{"formula": "ordered Ba0.75Sr0.25Sn3", "sg": "No. 25", "xc": "DFT (r2SCAN)", "calculated band gap with SOC [eV]": 0.00}
{"formula": "TmPt2B", "sg": "P6222", "xc": "DFT (r2SCAN)", "remark": "4f levels left out", "calculated band gap with SOC [eV]": 0.00}
{"formula": "Ti6SiSb2", "sg": "No. 189", "xc": "DFT (r2SCAN)", "calculated band gap with SOC [eV]": 0.00}
{"formula": "Ga2PtSc2", "sg": "No. 127", "xc": "DFT (r2SCAN)", "calculated band gap with SOC [eV]": 0.00}
{"formula": "TlRbSe4", "sg": "No. 8", "xc": "r²SCAN+rVV10", "calculated band gap with SOC [eV]": 0.00}
{"formula": "Cd2MgYb", "sg": "No. 225", "xc": "DFT (r2SCAN)", "calculated band gap with SOC [eV]": 0.00}
{"formula": "La7Bi", "sg": "Fm-3m", "xc": "DFT (r2SCAN)", "calculated band gap with SOC [eV]": 0.00}
{"formula": "ordered Hf0.5Zr0.5Ru", "sg": "No. 225", "xc": "DFT (r2SCAN)", "calculated band gap with SOC [eV]": 0.00}
{"formula": "GaAuTi4C2", "sg": "No. 187", "xc": "DFT (r2SCAN)", "calculated band gap with SOC [eV]": 0.00}
{"formula": "NpCuLiO4", "sg": "No. 74", "xc": "DFT (r2SCAN)", "calculated band gap with SOC [eV]": 0.00}
{"formula": "IrCo2W", "sg": "No. 63", "xc": "DFT (r2SCAN)", "calculated band gap with SOC [eV]": 0.00}
{"formula": "Sn8CaSr2", "sg": "No. 12", "xc": "DFT (r2SCAN)", "calculated band gap with SOC [eV]": 0.00}
{"formula": "Ir5Mn", "sg": "No. 8", "xc": "DFT (r2SCAN)", "calculated band gap with SOC [eV]": 0.00}
{"formula": "RuPuB4", "sg": "No. 55", "xc": "DFT (r2SCAN)", "calculated band gap with SOC [eV]": 0.00}
{"formula": "InIr5Y2Si2", "sg": "No. 127", "xc": "DFT (r2SCAN)", "calculated band gap with SOC [eV]": 0.00}
{"formula": "YPt2GaGe", "sg": "P4/nmm", "xc": "DFT (r2SCAN)", "calculated band gap with SOC [eV]": 0.00}
{"formula": "Ir3CoY2P4", "sg": "No. 115", "xc": "DFT (r2SCAN)", "calculated band gap with SOC [eV]": 0.00}
{"formula": "SnBiCa2O6", "sg": "No. 146", "xc": "DFT (r2SCAN)", "calculated band gap with SOC [eV]": 0.00}
{"formula": "GaAc2Si", "sg": "No. 11", "xc": "DFT (r2SCAN)", "calculated band gap with SOC [eV]": 0.00}
{"formula": "IrRh2MgB", "sg": "No. 123", "xc": "DFT (r2SCAN)", "calculated band gap with SOC [eV]": 0.00}
{"formula": "TaNb12Bi3", "sg": "Pmmm", "xc": "DFT (r2SCAN)", "calculated band gap with SOC [eV]": 0.00}
{"formula": "InTe (indium(II) telluride)", "sg": "No. 194", "xc": "r²SCAN+rVV10", "calculated band gap with SOC [eV]": 0.00, "expt.": "InTe (I4/mcm): band gap 0.22 eV (polycrystal, optical absorption)"}
{"formula": "Sn2Al2La3", "sg": "No. 71", "xc": "DFT (r2SCAN)", "calculated band gap with SOC [eV]": 0.00}
{"formula": "Sn2ZnCa4", "sg": "No. 166", "xc": "DFT (r2SCAN)", "calculated band gap with SOC [eV]": 0.00}
{"formula": "Pt3Pd4Fe", "sg": "No. 59", "xc": "DFT (r2SCAN)", "calculated band gap with SOC [eV]": 0.00}
{"formula": "Np3MnK4Te8", "sg": "No. 166", "xc": "r²SCAN+rVV10", "calculated band gap with SOC [eV]": 0.00}
{"formula": "TaSi2", "sg": "I4/mmm", "xc": "DFT (r2SCAN)", "calculated band gap with SOC [eV]": 0.00, "expt.": "TaSi2 (P6422): band gap 0 eV (a metal, no gap)"}
{"formula": "AcSiI", "sg": "No. 164", "xc": "hybrid DFT (HSE06)", "calculated band gap with SOC [eV]": 0.00}
{"formula": "PtWTi2", "sg": "No. 123", "xc": "DFT (r2SCAN)", "calculated band gap with SOC [eV]": 0.00}
{"formula": "ordered Hf0.5Ti0.5CoIrGa", "sg": "No. 115", "xc": "DFT (r2SCAN)", "calculated band gap with SOC [eV]": 0.00}
{"formula": "BaPd2SnS4", "sg": "I-42m", "xc": "hybrid DFT (HSE06)", "calculated band gap with SOC [eV]": 0.00}
{"formula": "AuPt5Si", "sg": "No. 123", "xc": "DFT (r2SCAN)", "calculated band gap with SOC [eV]": 0.00}